Calculated properties

We ran DFT (r2SCAN) on rutile TiO2 (P42/mnm) (on the r2SCAN+rVV10 structure) (remark: of the electrons alone, at long wavelengths) and found that its refractive index is 2.65 and its birefringence is 0.220. Experiment gives it a refractive index of 2.616 (rutile, at 589 nm, lower of two principal indices) and a size of the birefringence of 0.287 (rutile, at 589 nm). We ran revPBE on orthorhombic CeSi (No. 62) and found that its spin moment of Ce is 0.73 μB. We ran DFT (PBEsol) on L21 Co2MnSi and found that its formation energy is -0.5 eV/atom. Experiment gives Co2MnSi (Fm-3m) a formation enthalpy of -169.6 kJ/mol (powder, 298 K, high-temperature direct synthesis calorimetry). When orthorhombic CdSb (No. 61) is calculated with DFT (PBEsol), the volume is 28 Å³/atom. Experimentally, CdSb (Pbca) has a volume of 28.46 Å³/atom (diffraction). When orthorhombic Ba2InSbSe5 (No. 36) (on the r2SCAN+rVV10 structure) is calculated with evGW0, the computed least direct gap is 2.38 eV. We ran BEEF-vdW on CdI2-type VCl2 (No. 164) and found that its lattice constant a is 3.625 Å and its lattice constant c is 6.115 Å. In experiments on it, a = 3.6 Å. When V2GeC (P63/mmc) is calculated with rVV10, the formation energy is -0.4 eV/atom. When Ti2Ag (I4/mmm) is calculated with optB86b-vdW, the lattice constant a is 2.913 Å and the lattice constant c is 11.929 Å. Experiment gives it a = 2.95 Å (MoSi2 type (C11b)). When tetragonal ZnBr2 (No. 142) is calculated with DFT-LDA, the computed least direct gap is 2.95 eV. We ran BEEF-vdW on cubic SrTiO3 (No. 221) and found that its isotropic shear modulus is 108 GPa, its isotropic Young's modulus is 265 GPa, its isotropic Poisson's ratio is 0.229, its elastic constant C11 is 301 GPa, its elastic constant C12 is 94.1 GPa and its elastic constant C13 is 94.1 GPa. In the lab, it shows a shear modulus of 115 GPa, a Young's modulus of 285 GPa, a Poisson's ratio of 0.226 (perovskite, cubic, 298 K, Hill average of single-crystal constants, ultrasonic pulse), a C11 of 315.6 GPa (single crystal, 300 K) and a C12 of 102.5 GPa (cubic perovskite, single crystal, 295 K). We ran PBE0 on hexagonal Ce3Ga3Ge2O10S3 (No. 190) (on the r2SCAN structure) and found that its computed band gap is 3.9 eV. When roaldite (Fe4N) is calculated with rev-vdW-DF2, the net magnetic moment is 1.9 μB/atom. In the lab, it shows a saturation moment per atom of 1.76 μB (γ', low temperature). We ran vdW-DF3-opt2 on GdAlO3 perovskite (No. 62) and found that its spin moment of Gd is 6.80 μB. Experiment gives it an ordered moment of 6.1 μB (for Gd, below 0.83 of the Néel temperature, neutron diffraction). We ran PBE0 on Mg48Si34O85(OH)62 (Pm) and found that its lattice constant a is 7.347 Å, its lattice constant b is 9.245 Å, its lattice constant c is 43.458 Å and its cell angle β is 91.30 degrees. When HoVO4 (I41/amd) is calculated with AM05, the isotropic shear modulus is 53.2 GPa, the isotropic Young's modulus is 141 GPa, the isotropic Poisson's ratio is 0.329, the elastic constant C11 is 249 GPa, the elastic constant C12 is 49.8 GPa and the elastic constant C13 is 86.7 GPa. As measured, it has a C11 of 246.4 GPa. We ran r2SCAN+D3 on BeAl2O4 (Pnma) and found that its formation energy is -3.3 eV/atom. As measured, BeAl2O4 (Pnma) has a formation enthalpy of -2301.2 kJ/mol (orthorhombic, 298 K). When zircon-type ZrSiO4 is calculated with optB88-vdW, the computed least direct gap is 4.89 eV. When monoclinic LaSbS2Br2 (No. 14) is calculated with DFT-LDA, the volume is 26 Å³/atom. Measurements on LaSbS2Br2 (P21/c) find a volume of 28.48 Å³/atom (diffraction). We ran HSE06, corrected for spin-orbit coupling on half-Heusler HfCoSb (F-43m) and found that its computed least direct gap is 2.46 eV. When Fe3P (I-4) is calculated with r2SCAN+D4, the bulk modulus is 179 GPa. As measured, Fe3P (I-4) has a bulk modulus of 159 GPa (tetragonal schreibersite, powder, 300 K, synchrotron X-ray diffraction in diamond anvil cell). We ran HSEsol on NbPt3 (P21/m) and found that its formation energy is -0.8 eV/atom. When orthorhombic Bi2I4O13 (No. 19) is calculated with HSE06, corrected for spin-orbit coupling, the formation energy is -0.4 eV/atom. When cubic BaTiO3 (Pm-3m) is calculated with AM05, the computed least direct gap is 1.88 eV. Experimentally, BaTiO3 (Pm-3m) has a band gap of 3.41 eV (thermal gap from high-temperature equilibrium conductivity (above 600 C), conductivity minimum vs PO2). We ran rev-vdW-DF2 on delta-AuSn (No. 194) and found that its lattice constant a is 4.375 Å and its lattice constant c is 5.645 Å. As measured, it has a = 4.323, c = 5.523 Å (NiAs (B8) type, powder, X-ray diffraction).